DFT results

hexagonal Zr3Ti3Ga2P [P-62m, No. 189]
functional: r²SCAN
room-temperature resistivity: 39.2 uOhm cm

orthorhombic Ca2Rh2Ag [Immm, No. 71]
functional: HSE
remark: without LO-TO splitting
ω_max(Γ): 233 cm-1

tetragonal MgAg6Al [P4/mmm, No. 123]
functional: HSE
remark: doubtful: it includes the strain energy of another functional's geometry
formation enthalpy: -0.09 eV/atom

antiperovskite Mn3PtN [Pm-3m, No. 221]
functional: r²SCAN
remark: not the ground state
density ρ: 9.876 g/cm³
mean nearest-neighbour distance: 2.153 Å
cell length a: 3.976 Å
Mn-site bond length averaged over the 2 nearest neighbours: 1.988 Å
lab value: a = 3.972 Å (295 K)